With r²SCAN, we obtain for La2AgAuIn2Ga4 (C2, no. 5) (-1.6% biaxial strain in the (001) plane) an atomic volume of 21.8 Å³/atom.
With PBEsol, we obtain for RbTlCuAuI4 (C2, no. 5) (+0.5% uniaxial strain along [100]) an atomic volume of 37.2 Å³/atom.
When unstrained Fe3Ge (P63/mmc) is measured, the volume is 12.21 Å³/atom (diffraction). With BEEF-vdW, we obtain for Fe3Ge (Fm-3m) (+1.2% uniaxial strain along [111]) an atomic volume of 12.0 Å³/atom.
Calculations on InAlN2 (P3m1) with rSCAN yield an atomic volume of 12.9 Å³/atom.